crystal	space group	case	theory	remark	result	experiment
WRu3Si4	R3, No. 146	-	hybrid DFT (HSE06)	-	N(E) within ~0.2 eV of EF 0.324 states/eV per atom	-
SrIn4Bi2	C2/m, No. 12	-	AM05	doubtful: it includes the strain energy of another functional's geometry	formation energy -0.22 eV atom⁻¹	-
LaPd2Al3	P6/mmm, No. 191	-	DFT (PBEsol)	-	B0 115 GPa	-
Cd2Mg4S5Se	R3m, No. 160	-	hybrid DFT (HSE06)	-	calculated energy band gap 2.95 eV	-
Sn3GeO8	P-4m2	-2% biaxial strain in the (110) plane	r2SCAN+D3(BJ)-ATM	-	volume 12.5 Å³/atom	-
Sr2Ir2AlSi	P4mm, No. 99	-	DFT-LDA	-	N(E) within ~0.4 eV of EF 0.497 states/eV per atom	-
YSI	R-3m, No. 166	-	HSE06+BSE	-	binding energy of the lowest Q = 0 exciton 0.436 eV; photon energy of the first optically allowed exciton resonance 3.273 eV; BSE refractive index at 589 nm 2.437	-
ScVO4	Cmcm	-	SevenNet-0+D3(BJ) (machine-learned potential)	-	lowest optical phonon frequency at Γ (imaginary shown as negative) 131.6 cm-1	-
Fe2CoSi	I-4m2, No. 119	-	DFT-LDA	-	magnetization M 1.21 μ_B/atom	Fe2CoSi (F-43m): saturation moment per atom = 1.22 μB (polycrystal, 5 K, SQUID magnetometry at 5 T)
BeHgZnTe3	Imm2, No. 44	-	DFT (r2SCAN)	without LO-TO splitting	highest phonon wavenumber at q = 0 (without LO–TO splitting) 439 cm-1	-
LaCuAu2	I4/mmm, No. 139	-	DFT (r2SCAN)	-	formation energy -0.46 eV atom⁻¹	-
Zr3Co	Cmcm	-	HSE03	-	volume 19.8 Å³/atom	volume = 19.83 Å³/atom (diffraction)
Mg2In3	R-3m, No. 166	-	HISS	-	B0 45 GPa	-
Lu2OSeF2	R-3m, No. 166	ε_biax = +2% in the (11-20) plane, all other strains zero	hybrid DFT (HSE06)	-	calculated energy band gap 3.56 eV	-
CaMo2O4	I41/amd, No. 141	-	hybrid DFT (HSE06)	-	formation energy -2.08 eV atom⁻¹	-
CdHgSTe	Pmm2	+1.6% biaxial strain in the (001) plane	Stillinger-Weber (force field)	-	strain energy Es 2.777 meV atom⁻¹; avg. in-plane stress (+ = tension) 0.962 GPa	-